Simulation summary

crystal; space group; system; observed; theory; remark; result
monoclinic FeCoB; Cm; uniaxial strain ∥ [010]: -0.8%; -; DFT (PBEsol); -; magnetic moment per atom 0.9 Bohr magnetons per atom
CsKAgInCl6; P4/nmm; -; -; DFT (PBEsol); -; energy relative to the F-43m ordering -1.597 meV/atom
tetragonal RuNi3CuAl5; P4mm; -; -; DFT (r2SCAN); -; DOS near EF (about ±0.2 eV) 0.305 states/eV per atom
tetragonal BaAl2HfO6; P4/mmm; -; -; DFT (PBEsol); -; mean atomic volume 10 Å³/atom
monoclinic CdSnO2; P2_1/m; at p = 12 GPa; -; vdW-DF-cx; -; mean atomic volume 13 Å³/atom
tetragonal ordered PbSe0.5Te0.5; P4/mmm; uniaxial strain ∥ [110]: -0.75%; -; DFT (PBE); doubtful: the gap is so narrow that the bands may be inverted; directionally averaged hole effective mass (harmonic mean) 0.110 m₀
cubic OsSi; Pm-3m; applied [110]–[001] shear of +4.5%; -; DFT (PBEsol); -; shear stress τ 4.303 GPa
hexagonal close-packed Lu; -; -; volume = 29.50 Å³/atom (diffraction); PET-OMAD-S (machine-learned potential); -; mean atomic volume 27 Å³/atom
Sn2S3Se; -; sheet, +2% biaxial strain in its plane; -; rSCAN; -; calculated lowest direct bandgap 1.573 eV
tetragonal Sn2FeNbO6; P4/mmm; at p = 1.5 GPa; -; PET-OMat-S (machine-learned potential); -; mean atomic volume 13 Å³/atom
wurtzite GaP; -; +0.8% biaxial strain parallel to (10-10); GaP (P63mc): band gap = 2.19 eV (nanostructure, film, 10 K, photoluminescence excitation); PBE0@PBE; -; calculated lowest direct bandgap 2.682 eV
cubic AgCu2Sn; F-43m; -; -; revTPSS; -; "DOS near EF (about ±0.2 eV) 0.218 states/eV per atom; ⟨vF⟩ 12.33 10⁵ m/s"
orthorhombic ordered Hf0.25Ti0.75Si; Pmmm; -; -; DFT (r2SCAN); -; DOS near EF (about ±0.2 eV) 0.489 states/eV per atom
monoclinic HfS3; P2_1/m; +1.5% biaxial strain parallel to (001); -; PBE+D3(BJ); -; lowest zone-center optical phonon frequency (negative if imaginary) 69.95 1/cm
InTe; -; nanosheet, +1% in-plane biaxial strain; -; PW91; -; EA 4.2 eV
wurtzite LiF; -; +2% biaxial strain parallel to (0001); unstrained LiF (Fm-3m): highest zone-centre phonon = 305.2 cm⁻¹; DFT (PBEsol); without LO-TO splitting; highest phonon wavenumber at q = 0 (without LO–TO splitting) 501 1/cm
rhombohedral ordered Sn0.2Si0.3Ge0.5; R3m; uniaxial strain ∥ [0001]: -0.75%; -; hybrid DFT (HSE06); doubtful: the step to a band edge, which was taken from another method's bands, may not hold here; calculated E_gap 0.0 eV
tetragonal Pb2HfTiO6; P4mm; +0.8% biaxial strain parallel to (110); -; DFT (PBEsol); -; (110) out-of-plane strain -0.537 %
rhombohedral ZnSiO3; R32; -; -; DFT (PBEsol); -; "elastic stiffness coefficient c33 432.2 GPa; elastic stiffness coefficient c44 86.69 GPa; ν (Hill average) 0.332; polycrystalline longitudinal sound velocity 8.121 km s⁻¹; polycrystalline shear wave velocity 4.071 km s⁻¹; ΘD (elastic) 655.7 K"
rhombohedral Sc4YN5; R-3m; -; -; optB86b-vdW; doubtful: it includes the strain energy of another functional's geometry; E_f -2.1 eV/atom
Cd6Se5Te; R3; +2% uniaxial strain along [0001]; -; DFT (PBEsol); -; electron effective mass 0.05 m₀
rhombohedral Ag2BiPO6; R3; -; -; PW91; doubtful; DOS near EF (about ±0.2 eV) 0.179 states/eV per atom
hexagonal MoReTe4; P-6m2; -; -; LDA (VWN); -; "DOS near EF (about ±0.2 eV) 0.641 states/eV per atom; largest local magnetic moment (spin contribution) 0.000 Bohr magnetons"
AlGa2P3; I-4m2; +2% biaxial strain in the (001) plane; -; GW (G₀W₀@PBE); -; calculated E_gap 1.9 eV